First-principles data

crystal & symmetry & system & measured & functional & volume per atom [Å³ per atom] \\
\hline
TiTaCN & C2/m, no. 12 & - & - & PET-OMAD-S (machine-learned potential) & 10.2 \\
NbSeS & R3m & 2 + 2 superlattice & - & rVV10 & 21.3 \\
cubic ZrC & - & - & volume 12.98 Å³/atom (298 K, diffraction) & mBEEF & 12.9 \\
La₂AgAuO₄ & P1̄, no. 2 & superlattice period 1 + 1 & - & PBEsol & 17.8 \\
Sr₂CaMgPb₂ & Pmc2₁, no. 26 & superlattice period 1 + 1 & - & PBEsol & 32.2 \\
Mg2TiGeO6 & C2/m & 1 + 1 superlattice & - & SevenNet-0 (machine-learned potential) & 9.7 \\
SnGeO₄ & I4̄m2, no. 119 & superlattice period 1 + 1 & - & LDA & 11.8 \\
ZrNbFe & Pmmn & 2 + 2 superlattice & - & PBEsol & 16.3 \\